First-principles data

r2SCAN+U predicts that Cu4ScCl7 (space group F-43m) (no spin) has an atomic volume of 23.7 Å3/atom.

r2SCANh gives Bi2CsIO3 (space group R3m, rhombohedral) an atomic volume of 31.2 Å3/atom.

r2SCAN+rVV10 gives cristobalite-type BPO4 (space group I-4) an atomic volume of 10.3 Å3/atom. Experimentally, BPO4 (I-4) has a volume of 10.38 Å³/atom (diffraction).

r²SCAN gives Mn2N3Re (space group P6_3/mmc, hexagonal) an atomic volume of 10.6 Å3/atom.

GGA-PBE predicts that GaNbSc (space group P4/nmm, tetragonal) has an atomic volume of 19.5 Å3/atom.

GGA-PBE predicts that Fe2NiP (space group I-4, tetragonal) has an atomic volume of 11.3 Å3/atom.

vdW-DF3-opt2 gives cubic Br6Rb2Sn an atomic volume of 32.9 Å3/atom.

GGA-PBE gives B4NiSc (space group Cmmm, orthorhombic) an atomic volume of 8.8 Å3/atom. When B4NiSc (Pbam) is measured, the volume is 8.84 Å³/atom (diffraction).

r2SCAN+U gives Ra2TiReO6 (space group P4mm) an atomic volume of 13.5 Å3/atom.

r2SCAN+rVV10 predicts that AgS2Sb (space group Fdd2, orthorhombic) has an atomic volume of 21.6 Å3/atom. Experimentally, AgS2Sb (C2/c) has a volume of 23.17 Å³/atom (diffraction).

r2SCAN+rVV10 predicts that BaFeNO (space group Cmcm, orthorhombic) has an atomic volume of 15.3 Å3/atom.

r²SCAN predicts that Li2Pb6Pr (space group I4/mmm, tetragonal) has an atomic volume of 27.6 Å3/atom.

r²SCAN predicts that CrNbO6V (space group Cm, monoclinic) has an atomic volume of 10.5 Å3/atom.

r2SCAN+rVV10 predicts that BaSrI4 (space group P2/m) has an atomic volume of 48.2 Å3/atom.

BEEF-vdW gives MnO2 (space group Fd-3m) an atomic volume of 11.2 Å3/atom. Measurements on MnO2 (P42/mnm) find a volume of 9.25 Å³/atom (diffraction).

r2SCAN+U predicts that Mg3CoO4 (space group I4/mmm) has an atomic volume of 9.4 Å3/atom.

r²SCAN predicts that Tl7Fe2O2Cl8 (space group P4/mmm) has an atomic volume of 25.4 Å3/atom.

r²SCAN predicts that Cs3RhTl4 (space group P4/mmm) has an atomic volume of 47.3 Å3/atom.

HSE predicts that ferroelectric orthorhombic O2Zr has an atomic volume of 11.3 Å3/atom. Experiment gives it a volume of 11.28 Å³/atom (diffraction).

r²SCAN predicts that Ac2CuGa (space group Fm-3m, cubic) has an atomic volume of 29.0 Å3/atom.

GGA-PBE predicts that K3SbS4 (space group Cmc21) has an atomic volume of 30.8 Å3/atom. Experimentally, K3SbS4 (Cmc21) has a volume of 29.12 Å³/atom (diffraction).

r²SCAN predicts that Br2Sr (space group C2/m, monoclinic) has an atomic volume of 35.6 Å3/atom. In the lab, Br2Sr (P4/n) shows a volume of 32.08 Å³/atom (diffraction).

r2SCAN+rVV10 predicts that CsHgSbSe3 (space group Cmc2_1, orthorhombic) has an atomic volume of 31.7 Å3/atom.

r²SCAN gives Fe2O4Sr (space group P2_1/m, monoclinic) an atomic volume of 13.0 Å3/atom. Experiment gives Fe2O4Sr (P21/c) a volume of 14.32 Å³/atom (diffraction).